First-principles data

DFT (PBEsol) gives Zr2WAu (space group Fm-3m, #225) a density of states within about 0.2 eV of the Fermi level of 0.767 states/eV per atom, a mean Fermi velocity of 4.049 10⁵ m/s, a shear modulus (Hill average) of 56.45 GPa, a Young's modulus (Hill average) of 152.3 GPa, an elastic constant C11 of 219.7 GPa and an elastic constant C12 of 143.0 GPa.
AM05 gives Pt2Ag3 (space group R-3m, #166) a density of states within about 0.2 eV of the Fermi level of 0.385 states/eV per atom.
HSE06 hybrid DFT predicts that Al2In (space group Pmmn, #59) has a density of states within about 0.2 eV of the Fermi level of 0.375 states/eV per atom.
DFT (PBEsol) predicts that PdAg4Sn (space group C2/m) has a density of states within about 0.2 eV of the Fermi level of 0.320 states/eV per atom, a shear modulus (Hill average) of 30.09 GPa, a Young's modulus (Hill average) of 83.33 GPa, a Poisson's ratio (Hill average) of 0.385, a longitudinal speed of sound in a polycrystal of 3.887 km/s and a transverse speed of sound in a polycrystal of 1.682 km/s.
DFT (PBEsol) predicts that TiWCu (space group P4/nmm, #129) has a density of states within about 0.2 eV of the Fermi level of 0.510 states/eV per atom, a shear modulus (Hill average) of 92.12 GPa, a Young's modulus (Hill average) of 239.2 GPa, an elastic constant C11 of 320.1 GPa, an elastic constant C12 of 151.1 GPa and an elastic constant C13 of 130.1 GPa.
r²SCAN+rVV10 gives Fe3Ge (space group Fm-3m, #225) (-1.2% uniaxial strain along [111]) a density of states within about 0.2 eV of the Fermi level of 0.748 states/eV per atom, a mean Fermi velocity of 3.716 10⁵ m/s, a spin polarisation near the Fermi level of -48.41 %, a largest spin moment on one atom of 2.691 μB, an energy relative to the unstrained cell of 1.245 meV/atom and a uniaxial stress, positive in tension of -3.064 GPa. Experimentally, unstrained Fe3Ge (Pm-3m) has an ordered moment of 2.2 μB (for Fe, magnetization and Mossbauer spectroscopy).
mBEEF predicts that ScCdPd4 (space group F-43m, #216) (on the lattice of ScCdNi4) has a density of states within about 0.2 eV of the Fermi level of 0.292 states/eV per atom.
PBEsol+SOC predicts that Sc3ZnAl3Si2 (space group P-62m, #189) has a density of states within about 0.2 eV of the Fermi level of 0.537 states/eV per atom.
MS2 predicts that Ti3AuN (space group P63/mmc) has a density of states within about 0.2 eV of the Fermi level of 0.791 states/eV per atom.
HSE06 hybrid DFT gives ScRh2PtB (space group P4/mmm, #123) a density of states within about 0.2 eV of the Fermi level of 0.032 states/eV per atom.
r2SCAN meta-GGA predicts that MnRuNiAl (space group F-43m) (+2.25% uniaxial strain along [001]) has a density of states within about 0.2 eV of the Fermi level of 0.401 states/eV per atom, a mean Fermi velocity of 1.999 10⁵ m/s, a spin polarisation near the Fermi level of 74.92 %, a largest spin moment on one atom of 3.502 μB, an energy relative to the unstrained cell of 3.704 meV/atom and a uniaxial stress, positive in tension of 4.023 GPa.
DFT (PBEsol) predicts that Ti4CdAg (space group P4/mmm) has a density of states within about 0.2 eV of the Fermi level of 0.766 states/eV per atom, a shear modulus (Hill average) of 44.33 GPa, a Young's modulus (Hill average) of 117.4 GPa, an elastic constant C11 of 204.3 GPa, an elastic constant C12 of 34.00 GPa and an elastic constant C13 of 91.04 GPa.
r²SCAN+rVV10 predicts that VSeTe (space group P3m1, #156) has a density of states within about 0.2 eV of the Fermi level of 0.642 states/eV per atom, a mean Fermi velocity of 2.209 10⁵ m/s, a spin polarisation near the Fermi level of 78.42 % and a largest spin moment on one atom of 1.502 μB.
HSE06 hybrid DFT gives Ru2AgGa4 (space group I4/mmm) a density of states within about 0.2 eV of the Fermi level of 0.289 states/eV per atom, a shear modulus (Hill average) of 52.55 GPa, a Young's modulus (Hill average) of 141.4 GPa, an elastic constant C11 of 181.1 GPa, an elastic constant C12 of 157.4 GPa and an elastic constant C13 of 108.5 GPa.
r²SCAN+D3(BJ) gives Ta2Pd (space group P4/nmm, #129) (+0.75% shear strain between [001] and [100]) a density of states within about 0.2 eV of the Fermi level of 0.771 states/eV per atom, an energy relative to the unstrained cell of 0.278 meV/atom and a shear stress of 0.715 GPa.
GW (G0W0@PBE) predicts that VCo3 (space group Pm-3m) has a density of states within about 0.2 eV of the Fermi level of 0.652 states/eV per atom and a mean Fermi velocity of 2.871 10⁵ m/s.
WC predicts that Ru2CuAl3 (space group P4/mmm) has a density of states within about 0.2 eV of the Fermi level of 0.376 states/eV per atom.
r2SCAN meta-GGA gives Nb4C3N (space group P4/mmm, #123) a density of states within about 0.2 eV of the Fermi level of 0.385 states/eV per atom.
TM gives alpha-Sr2VO4 a density of states within about 0.2 eV of the Fermi level of 0.332 states/eV per atom, a spin polarisation near the Fermi level of 88.10 % and a largest spin moment on one atom of 0.910 μB.
DFT (PBEsol) gives W5Al (space group Cmmm, #65) a density of states within about 0.2 eV of the Fermi level of 0.812 states/eV per atom, a Drude plasma energy (mean over directions) of 3.975 eV and a resistivity times mean free path, ρλ (mean over directions) of 11.77 10⁻¹⁶ Ω m².
r2SCAN meta-GGA predicts that HfTaSi2CGe3 (space group Cm, #8) has a density of states within about 0.2 eV of the Fermi level of 0.354 states/eV per atom.
PBEsol+SOC gives ScZrS (space group P4/nmm) (remark: doubtful: the cell may not be fully relaxed) a density of states within about 0.2 eV of the Fermi level of 0.705 states/eV per atom.
r²SCAN+rVV10 gives LuCoPO (space group P4/nmm, #129) (+0.75% biaxial strain in the (001) plane) a density of states within about 0.2 eV of the Fermi level of 0.213 states/eV per atom, a spin polarisation near the Fermi level of 33.35 %, a largest spin moment on one atom of 0.559 μB, an energy relative to the unstrained cell of 1.259 meV/atom and a mean in-plane stress, positive in tension of 1.973 GPa.
HSE06 hybrid DFT gives In2GaTe3 (space group P-3m1) (+2% biaxial strain in the (0001) plane) a density of states within about 0.2 eV of the Fermi level of 0.419 states/eV per atom.
DFT-LDA gives NiAs-type SnCu (space group P63/mmc) a density of states within about 0.2 eV of the Fermi level of 0.320 states/eV per atom and a mean Fermi velocity of 11.71 10⁵ m/s.
DFT-LDA predicts that Fe3InAl2 (space group P4/mmm, #123) (remark: doubtful: it relaxed to a cell whose proportions differ from the given one's by over 8%) has a density of states within about 0.2 eV of the Fermi level of 1.172 states/eV per atom, a spin polarisation near the Fermi level of -63.74 % and a largest spin moment on one atom of 0.734 μB.
optB88-vdW gives Ti2Pd2Cu2InAl (space group P-4m2) a density of states within about 0.2 eV of the Fermi level of 0.532 states/eV per atom.
r2SCAN meta-GGA predicts that Ta2Nb4C3 (space group P3m1, #156) has a density of states within about 0.2 eV of the Fermi level of 0.257 states/eV per atom.
DFT (PBEsol) predicts that BaSr2Zn (space group P4mm) has a density of states within about 0.2 eV of the Fermi level of 1.029 states/eV per atom, a shear modulus (Hill average) of 11.35 GPa, a Young's modulus (Hill average) of 27.69 GPa, an elastic constant C11 of 35.84 GPa, an elastic constant C12 of 5.50 GPa and an elastic constant C13 of 9.89 GPa.
WC gives TcAgF6 (space group R-3) a density of states within about 0.2 eV of the Fermi level of 1.618 states/eV per atom and an elastic constant C12 of 28.76 GPa.
HSE06 hybrid DFT predicts that ordered LaZnAl2Si0.5Ge0.5 (space group Amm2, #38) has a density of states within about 0.2 eV of the Fermi level of 0.441 states/eV per atom.
HSE06 hybrid DFT predicts that Ba2TiTaO6 (space group P4/mmm, #123) (on the lattice of Ba2ZrTaO6) has a density of states within about 0.2 eV of the Fermi level of 0.241 states/eV per atom.